Simulation summary

PBE+D3(BJ) run on α-PtO2 (space group P-3m1), sheet, 4 layers finished: electron effective mass m* = 0.92 mₑ
DFT (LDA) run on Ag2F (disilver fluoride) (space group P-3m1), (10-10) face, t_film = 5.0 Å finished: nearest-neighbor distance averaged over all atoms = 2.323 Å, film thickness (nucleus to nucleus) = 4.142 Å, separation of the closest pair of atoms = 2.316 Å
PBE+D3(BJ) run on ordered In0.5Ga0.5Te (space group P-6m2), Fe atom occupying a Ga lattice site, site fraction 1/8 finished: substitution energy E_sub = 1.54 eV
DFT-PBEsol run on Cd2 Hg1 Mg2 O6 Zn1 (space group Cm) finished: volume = 14.0 A^3/atom
LDA+U run on 3R-copper indium oxide finished: theoretical Eg = 0.32 eV
HSE06@PBE run on skippenite (Bi2Se2Te) (space group R-3m), sheet, 3 layers finished: theoretical Eg = 1.07 eV [experimental value: bulk Bi2Se2Te (alloy, R-3m): band gap = 0.25 eV (ARPES at 10-80 K)]
SCAN run on Hf1 Ir1 O8 Ru2 (space group P2/m) finished: electronic DOS in a window of about ±0.4 eV centered on the Fermi energy = 0.499 states/eV per atom
DFT (LDA) run on Se1 Te1 W1, 2D form (remark: doubtful) finished: valence band maximum below the vacuum level = 4.90 eV